{"compound": "Ca2ZnN2", "space_group": "I4/mmm", "method": "the study of doping limits (r2SCAN, against HSE06's band edges)", "VBM-referenced Fermi energy at the hole-doping limit [eV]": 0.42, "n-type dopability limit below the conduction-band minimum (CBM) [eV]": -0.93}
{"compound": "CaFe2O4-type strontium indium oxide (001) surface", "method": "r2SCAN", "ionisation energy I at the semilocal level [eV]": 6.02, "χ (semilocal DFT) [eV]": 3.43}
{"compound": "spinel ZnIn2O4", "space_group": "Fd-3m", "system": "neutral O vacancy, O-rich", "method": "r2SCAN", "E_form [eV]": 4.28}
{"compound": "Zr5Si3B (11-22) surface", "space_group": "P6_3/mcm, No. 193", "method": "r2SCAN", "WF [eV]": 3.57}
{"compound": "Fe2Sr2Ge2N", "space_group": "C2/m, No. 12", "method": "r2SCAN", "formation energy per atom [eV per atom]": -0.54}
{"compound": "HfCa2O4", "space_group": "Pbam, No. 55", "method": "PBEsol ΔSCF, scaled to measurement", "predicted lowest Ce³⁺ 4f → 5d excitation energy [eV]": 2.81}
{"compound": "CaTiMoP3O12", "space_group": "R3c, No. 161", "method": "r2SCAN+U (on a learned potential's structures, which DFT didn't relax again where its forces were small, with any size correction from that potential's own relaxations)", "remark": "here with no correction for the supercell's size", "3D migration barrier of interstitial H [eV]": 1.619}
{"compound": "ordered MgTe0.5S0.5 (102) surface", "space_group": "I-42d, No. 122", "method": "r2SCAN+rVV10", "E_surf [J/m2]": 0.58}
{"compound": "Pt8Ge (301) surface", "space_group": "I4/mmm, No. 139", "method": "RPBE", "remark": "on (301), next to Pt", "Ea(CH4(g) dissociative adsorption, RPBE) [eV]": 0.974, "ETS for CH4 dissociation in RPBE [eV]": 0.97, "RPBE dissociative adsorption energy of CH4 (adjacent fragments) [eV]": 0.31}
{"compound": "InAsSe", "space_group": "Pnma, No. 62", "method": "r2SCANh", "formation energy per atom [eV per atom]": -0.45}
{"compound": "Li4Hf3S8", "space_group": "R-3m", "method": "r2SCAN+rVV10", "modulus of elasticity in shear [GPa]": 35, "modulus of elasticity [GPa]": 88}
{"compound": "Hf2Fe3Si", "space_group": "P63/mmc", "method": "r2SCAN", "net magnetic moment μ [μB/atom]": 0.74}